Calculated properties

## La3Cu2O4Se2 (No. 139)
r²SCAN results
magnetic moment per atom: 0.00 μ_B/atom

## PtBeSi (platinum beryllium silicide) (No. 62)
r²SCAN results
magnetic moment per atom: 0.00 μ_B/atom

## Hf3TiNi4Ge4 (hafnium titanium nickel germanide) (No. 6)
r²SCAN results
magnetic moment per atom: 0.00 μ_B/atom

## CaPd6CdC (F-43m)
r²SCAN results
magnetic moment per atom: 0.00 μ_B/atom

## CuGa2AsS2 (No. 119)
HSE06 results
magnetic moment per atom: 0.00 μ_B/atom

## BiMnO3 (Cc)
r2SCAN+U results
magnetic moment per atom: 0.80 μ_B/atom
experimental value: BiMnO3 (monoclinic distorted perovskite, C2/c): saturation moment per atom = 0.784 μB (magnetization)

## Nb2MoSe (niobium molybdenum selenide) (No. 129)
r²SCAN results
magnetic moment per atom: 0.00 μ_B/atom

## ordered Hg0.5Cd0.5O (No. 166)
HSE06 results
magnetic moment per atom: 0.00 μ_B/atom

## K3Lu(AsO4)2 (P-3m1)
r2SCAN+rVV10 results
magnetic moment per atom: 0.00 μ_B/atom

## Ga2MoO6 (gallium molybdenum oxide) (No. 136)
r²SCAN results
magnetic moment per atom: 0.00 μ_B/atom

## Ti3Re2Ge3 (titanium rhenium germanide) (No. 193)
PBEsol results
magnetic moment per atom: 0.00 μ_B/atom

## AlRhO3 (aluminum rhodium oxide) (No. 12)
r²SCAN results
magnetic moment per atom: 0.00 μ_B/atom